[RPBE] B2 NbRu: D(E) averaged from about 0.2 eV below to about 0.2 eV above E_F = 1.655 states/eV per atom, average Fermi velocity = 3.211 10⁵ m/s
[HSE06] Si2P2O (Cmc21, #36): calculated direct gap E_g,dir = 2.527 eV
[PBE] Co3Ni2Si10 (C2/m), +2% uniaxial strain along [001]: D(E) averaged from about 0.4 eV below to about 0.4 eV above E_F = 0.239 states/eV per atom, strain energy = 4.060 meV atom⁻¹, applied uniaxial stress (σ > 0 for tension) = 4.555 GPa
[PBEsol] Ga2AlBN4 (Pm, #6): heat of formation = -0.8 eV per atom
[r2SCAN] Hf2TiCN2 (Imm2, #44), +1.5% isotropic strain within the (001) plane: cell parameter a = 3.209 angstrom, b-axis lattice constant = 4.557 angstrom, lattice parameter c = 9.402 angstrom, theoretical density = 10.75 g/cm^3, mean nearest-neighbour distance = 2.220 angstrom, minimum distance from N to its nearest neighbors = 2.226 angstrom
[GFN1-xTB (tight binding)] CuPt-ordered Ga2PAs (R3m), +3% uniaxial strain along [0001]: frequency of the lowest Γ-point optical mode (negative values denote imaginary frequencies) = 62.09 cm^-1
[PBE+D3(BJ)] BiVC2 (P63mc, #186): theoretical density = 7.121 g/cm^3, mean nearest-neighbour distance = 2.016 angstrom, cell parameter a = 3.349 angstrom, average nearest-neighbor distance at the 3-coordinate Bi site = 2.281 angstrom
[AM05] LiCaP (P-62m, #189), +2% isotropic strain within the (0001) plane: cell volume per atom = 20 Å³ per atom
[PET-MAD-S 1.6 (machine-learned potential)] Pb2NBr (R-3m, #166): second-order elastic constant C44 = 29.29 GPa, Poisson's ratio (Hill) = 0.334, longitudinal acoustic velocity (polycrystalline average) = 3.085 km/s, polycrystalline shear wave velocity = 1.540 km/s, Debye temperature (elastic) = 178.2 K
[PET-OMat-S (machine-learned potential)] Ta2As3P (Cm, #8), uniaxial strain ∥ [001]: -1% (remark: without LO-TO splitting): highest-frequency Γ mode without LO–TO splitting = 320 cm^-1
[PBEsol] HZO (R-3m, #166), at p = 3 GPa: m_h* (harmonic average over directions) = 0.702 m₀
[PBE+D3(BJ)] SnPt2S6 (P-31m, #162), under biaxial strain of +2% in the (0001) plane, other dimensions fixed (remark: without LO-TO splitting): highest-frequency Γ mode without LO–TO splitting = 322 cm^-1
[LDA] TiVCo2Si2 (P21/m, #11), -1% isotropic strain within the (001) plane: longest Co–neighbour distance in the first coordination sphere = 2.286 angstrom, out-of-plane strain ε_⊥ for the (001) orientation = 0.811 %
[PBEsol] Ge3Si (Cm, #8), -1.5% isotropic strain within the (001) plane: strain energy = 5.102 meV atom⁻¹, average in-plane normal stress (+ tensile, − compressive) = -2.459 GPa
[SevenNet-l3i5 (machine-learned potential)] Ga6AlSb7 (R3, #146): frequency of the lowest Γ-point optical mode (negative values denote imaginary frequencies) = 52.22 cm^-1
[r2SCAN] beta-quartz silica, -1% isotropic strain within the (10-10) plane (remark: doubtful): m_h* (harmonic average over directions) = 2.441 m₀
[PBE] BST50 (Imm2, #44), +3.6% isotropic strain within the (010) plane: m_h* (harmonic average over directions) = 1.378 m₀, strain energy = 11.66 meV atom⁻¹, average in-plane normal stress (+ tensile, − compressive) = 3.667 GPa
[PBEsol] molybdenum (Fm-3m, #225): D(E) averaged from about 0.2 eV below to about 0.2 eV above E_F = 1.224 states/eV per atom, average Fermi velocity = 5.559 10⁵ m/s
[PBE+U] Eu2AuIn3 (Cmcm): largest atomic spin magnetic moment = 6.750 μ_B
[PBE] HfWC (P3m1, #156): cell volume per atom = 14 Å³ per atom
[vdW-DF2] PbSrZr2O6 (Amm2, #38) (remark: doubtful): m_h* (harmonic average over directions) = 1.716 m₀
[rSCAN] La2In (P63/mmc, #194), +3% isotropic strain within the (0001) plane: D(E) averaged from about 0.2 eV below to about 0.2 eV above E_F = 1.428 states/eV per atom
[PET-OMat-S (machine-learned potential)] YbHfWO6 (P4mm, #99) (remark: without LO-TO splitting): highest-frequency Γ mode without LO–TO splitting = 890 cm^-1
[r2SCAN] rock-salt VN (Fm-3m): D(E) averaged from about 0.2 eV below to about 0.2 eV above E_F = 0.810 states/eV per atom, average Fermi velocity = 4.436 10⁵ m/s
[r2SCAN] GeSi3 (R3m, #160) (remark: without LO-TO splitting): highest-frequency Γ mode without LO–TO splitting = 500 cm^-1 [measured: Si0.75Ge0.25 (diamond-type random alloy, Fd-3m): highest zone-centre phonon 502 cm⁻¹ (film, 300 K, Raman scattering)]
[PBEsol] GaAlB2N4 (P3m1, #156), +1.5% isotropic strain within the (0001) plane: electron band mass = 0.65 m₀
[PBEsol] nickeline (nickel arsenide) (P63/mmc, #194): cell parameter a = 3.601 angstrom, lattice parameter c = 4.951 angstrom, theoretical density = 7.983 g/cm^3, mean nearest-neighbour distance = 2.419 angstrom, minimum distance from As to its nearest neighbors = 2.419 angstrom, longest As–neighbour distance in the first coordination sphere = 2.419 angstrom [measured: a = 3.61, c = 5.02 Å (NiAs type), density 7.78 g/cm³ (nickeline, from specific gravity)]
[PET-OMAD-S (machine-learned potential)] Sc4AlGaN6 (P4/nmm, #129), -0.75% isotropic strain within the (100) plane: cell volume per atom = 10 Å³ per atom
[PET-OMAD-S (machine-learned potential)] TaWMo3As5 (P3m1, #156): frequency of the lowest Γ-point optical mode (negative values denote imaginary frequencies) = 70.30 cm^-1
[PET-OMat-S (machine-learned potential)] LaRh3 (R-3m, #166), at p = 12 GPa: cell volume per atom = 17 Å³ per atom [measured: LaRh3 (R-3m) at ambient pressure: volume 18.06 Å³/atom (diffraction)]
[PBE+D2] zirconium disulfide (Fm-3m, #225) (remark: doubtful): D(E) averaged from about 0.2 eV below to about 0.2 eV above E_F = 0.146 states/eV per atom
[PBEsol] Ti4AlC2Bi (P-6m2, #187), lattice parameters set to Ti4AlC2Sb values: D(E) averaged from about 0.2 eV below to about 0.2 eV above E_F = 0.418 states/eV per atom